At the DFT (PBE) level, Co3Pd2Pt2 (space group No. 139) (constrained to the Co3Pt2Ni2 lattice) shows a total magnetic moment per atom of 0.9 μB per atom.
At the DFT (PBEsol) level, C2NbTa (space group No. 166) (P = 3 GPa) shows a near-Fermi-level density of states (DOS, window half-width ≈ 0.2 eV) of 0.333 states/eV per atom and a Fermi-surface average of v_F of 7.727 10⁵ m/s.
Experimentally, ClCu (F-43m) has a Debye temperature of 180.4 K (from elastic constants). Experimentally, ClCu (zincblende, F-43m) has a Poisson's ratio of 0.396 (Hill average from single-crystal stiffnesses, ultrasonic pulse), a longitudinal speed of sound of 3.512 km/s (Hill average from single-crystal stiffnesses, ultrasonic pulse) and a transverse speed of sound of 1.456 km/s (Hill average from single-crystal stiffnesses, ultrasonic pulse). At the CHGNet 0.3.0 (machine-learned potential) level, wurtzite ClCu shows an elastic stiffness c44 of 8.47 GPa, a Hill-averaged Poisson ratio of 0.401, a v_L (polycrystal) of 4.207 km/s, a transverse wave speed c_T in a polycrystalline solid of 1.711 km/s and a Debye temperature Θ_D from the average sound velocity of 213.5 K.
At the DFT (PBE) level, AlGa2InO6 (space group No. 146) (+1% equibiaxial strain in (0001)) (remark: doubtful) shows a harmonic mean of the directional hole effective masses of 1.803 m0.
According to DFT (PBEsol), NaCl-type SeY ((001) in-plane biaxial strain of +2.4%, no out-of-plane cell relaxation) (remark: without LO-TO splitting) has a highest phonon wavenumber at q = 0 (without LO–TO splitting) of 214 cm^-1.
At the DFT (PBE) level, C2N3Nb3Zr2 (space group No. 107) shows a cell parameter a of 3.191 Å, a lattice constant c of 22.76 Å, a crystal density of 7.556 g/cm³ and an average distance from each atom to its closest neighbor of 2.224 Å.
At the PW91 level, MoWZn12 (space group No. 166) (-1.5% equibiaxial strain in (0001)) (remark: doubtful) shows a near-Fermi-level density of states (DOS, window half-width ≈ 0.4 eV) of 0.371 states/eV per atom and a spin polarisation in the vicinity of the Fermi level of -15.01 %.
At the DFT (r2SCAN) level, K3Cu3As2 (space group R-3m) (-1.5% biaxial strain in the (0001) plane) shows a harmonic mean of the directional hole effective masses of 0.768 m0, an E_strain of 1.877 meV atom⁻¹ and a direction-averaged in-plane stress σ_ip (positive for tension) of -0.744 GPa.